DFT results

Formula & Symmetry & Case & Theory & Volume per atom [Å³/atom] & experiment \\
\hline
δ-titanium mononitride & - & uniaxially strained by -0.8% along [111] & MEAM (force field) & 9.5 & unstrained TiN (Fm-3m): volume 9.51 Å³/atom (diffraction) \\
GeN$_{2}$OSi & #9 & - & GGA-PBEsol & 12.9 & - \\